Computed values

In the lab, SrTiO3 (Pm-3m) shows an electron mass of 1.5 mₑ (a cyclotron mass, at a low temperature, by quantum oscillations, on electron-doped single crystals). cubic SrTiO3 in Pm-3m (+1% biaxial strain in the (001) plane) was studied in r²SCAN, where its CBM effective mass equals 0.62 m₀.